| Compound | Symmetry | Case | Theory | Mean atomic volume [Å^3/atom] | experimental value |
|---|---|---|---|---|---|
| ReSTe | F-43m, #216 | - | PET-MAD-S 1.6 (machine-learned potential) | 21.3 | volume 21.11 Å³/atom (296 K, diffraction) |
| TaNbC2 | P-6m2 | +1.6% biaxial strain in the (0001) plane | GGA-PBEsol | 13.2 | - |